In experiments on NaMgF3 (Pnma), the formation enthalpy is -1702 kJ/mol (powder, 298 K, precipitation calorimetry). According to r2SCAN, NaMgF₃ (sodium magnesium fluoride) (Cmcm) has an energy of formation of -3.47 eV per atom.

According to PBE, Zn₂GaAl₃O₈ (R3̄m) has an energy of formation of -2.41 eV per atom.

According to PBE, Rb₃CuO₂ (P2₁/c) (remark: doubtful: it includes the strain energy of another functional's geometry) has an energy of formation of -0.99 eV per atom.

At the PET-OMat-S (machine-learned potential) level, VCoSi (Pnma) shows an energy of formation of -0.59 eV per atom.

At the SevenNet-l3i5 (machine-learned potential) level, In₆P₂SbAs₃ (Pm) shows an energy of formation of -0.21 eV per atom.

According to PBE+D3(BJ), a 2D sheet of In₂SeS (C2/m) (1 layer thick) has an energy of formation of -0.37 eV per atom.

At the PBEsol level, ScInSi₂O₇ (C2) (remark: doubtful: it includes the strain energy of another functional's geometry) shows an energy of formation of -2.73 eV per atom.

According to PBE, SnSi₃Ge₃C (Cm) (remark: doubtful: it includes the strain energy of another functional's geometry) has an energy of formation of 0.39 eV per atom.